Calculated properties

Formula	Space group	System	Method	Remark	Result	experiment
NbMo	P2/m	(100) surface, 6.5 Å film	PBE	-	DOS within ~0.2 eV of E$_F$ 1.162 states/eV per atom	-
BiSb3Se3Te3	Pm	-	LAK	doubtful: the gap is so narrow that the bands may be inverted	harmonic mean of the directional hole effective masses 0.076 mₑ	-
tetragonal PbF$_4$	I4/mmm, No. 139	freestanding sheet, 2 layers	r²SCAN+rVV10	-	effective mass of electrons 0.82 mₑ	-
rhombohedral In$_4$GaP$_5$(11$\bar{2}$0)	R3m, No. 160	8.3 Å film	HSE06	-	CBM depth below vacuum 3.71 eV	-
In2GaAlO6	P-6m2	Ge substituting for Ga, 1 in 4	PBE	doubtful: it includes the strain energy of another functional's geometry	substitution energy E$_{sub}$ 1.79 eV	-
orthorhombic Ta$_2$O$_5$	Pmmn, No. 59	-	PBEsol	-	ΔH$_f$ -2.88 eV atom⁻¹	Ta2O5 (phase not stated): formation enthalpy = -486 kcal/mol, or -3.011 eV/atom (298 K)
rhombohedral MgAg(10$\bar{1}$0)	R$\bar{3}$m, No. 166	6.0 Å film	PBE	-	vacuum work function 3.39 eV	-
monoclinic BiSb$_3$Se$_4$Te$_2$	Pm, No. 6	freestanding sheet, 2 layers	PBE+D3(BJ)	-	CBM depth below vacuum 4.71 eV	-
fcc Ni	-	-	MACE-MPA-0 (machine-learned potential)	-	V/N 10.9 Å3/atom	volume = 10.94 Å³/atom (293 K, diffraction)
Ag3CuI4	P-43m	neutral O interstitial, 32-atom cell	PBE	-	largest displacement magnitude among host-lattice atoms 0.744 Å	-
rocksalt ZrC(001)	Fm$\bar{3}$m, No. 225	7.0 Å film	PBE	-	vacuum work function 3.80 eV	ZrC (Fm-3m): work function = 3.8 eV
monoclinic Hf$_2$Zr$_3$N$_5$	C2/m, No. 12	C on the N site (site 1 of 3), 10% C	PBE	-	length of lattice vector a 10.79 Å; unit cell dimension b 3.236 Å; lattice parameter c 7.944 Å; ⟨d$_{NN}$⟩ (dopant site, 6-fold coordination) 2.272 Å; change in average atomic volume 0.798 %	-
(0 1 0) Al2 Ga1 In1 Sb4 surface	Cm	t<sub>film</sub> = 6.6 Å	LDA	doubtful: it includes the strain energy of another functional's geometry	surface energy γ 0.65 J/m2	-
YTaO4	P21	-	PBEsol	-	effective mass of electrons 1.37 mₑ	-
potassium hexafluorobismuthate	P4<sub>2</sub>/mcm	-	LDA	doubtful: it relaxed to a cell whose proportions differ from the given one's by over 8%	ΔH$_f$ -2.34 eV atom⁻¹	-
orthorhombic PdNiSi$_2$(010)	Pmn2$_1$, No. 31	16.1 Å film	r2SCAN	-	nearest-neighbor distance averaged over all atoms 2.336 Å; distance between the top and bottom atomic planes of the slab 15.03 Å; closest atom–atom distance 2.260 Å	-
rhombohedral NaLiTa$_2$O$_6$	R3, No. 146	-	PBEsol	-	mean electronic dielectric constant ε$_∞$ 5.114; isotropically averaged refractive index n(λ → ∞) 2.261; n$_e$ − n$_o$ 0.011	-
orthorhombic K$_2$AgP	Cmcm, No. 63	-	PBEsol	-	ρ$_{calc}$ 3.289 g cm⁻³; nearest-neighbor distance averaged over all atoms 2.873 Å; length of lattice vector a 9.771 Å; unit cell dimension b 7.620 Å; lattice parameter c 5.887 Å; average distance between Ag and its 2 nearest neighbours 2.422 Å	a = 9.813, b = 7.694, c = 5.964 Å (diffraction, on the paper's own axes)
orthorhombic FeSeS	Pmn2$_1$, No. 31	-	PBEsol	-	harmonic mean of the directional hole effective masses 0.745 mₑ; Hill shear modulus 117.0 GPa; VRH-averaged elastic modulus E 280.2 GPa; Voigt-Reuss-Hill Poisson ratio ν$_{VRH}$ 0.197; v$_L$ (polycrystal) 6.964 km/s	-
rhombohedral InSe	R3m, No. 160	freestanding sheet, 1 layer	r2SCAN	-	calculated direct band gap 2.166 eV	bulk InSe (rhombohedral, R3m): smallest direct gap = 1.35 eV
monoclinic Na$_3$SbO$_4$	P2/c, No. 13	N on the O site (5-fold site), 6.25% N	r2SCAN	-	calculated maximum bandgap in the neighbourhood of the Fermi energy 1.446 eV; calculated energy gap between occupied and unoccupied states 1.446 eV	-
monoclinic HfZr$_7$C$_6$N$_2$	C2/m, No. 12	-	PET-OMat-S (machine-learned potential)	-	Hill shear modulus 162.1 GPa; VRH-averaged elastic modulus E 391.2 GPa; highest zone-center phonon frequency of the computed cell 650.5 cm^-1; mixing energy relative to HfZr$_7$N$_8$ and HfZr$_7$C$_8$ in the C2/m structure -46.21 meV per atom; Voigt-Reuss-Hill Poisson ratio ν$_{VRH}$ 0.206; v$_L$ (polycrystal) 7.668 km/s	-
rocksalt ZnO(001)	Fm$\bar{3}$m, No. 225	10.8 Å film	PBE	-	CBM depth below vacuum 4.52 eV	ZnO (P63mc): electron affinity = 4.2 eV (approximate)
monoclinic GaAl$_5$As$_6$	Cm, No. 8	neutral As vacancy (site 4 of 6), 36-atom cell, from the pure elements	PET-OMat-S (machine-learned potential)	-	formation enthalpy 3.38 eV	-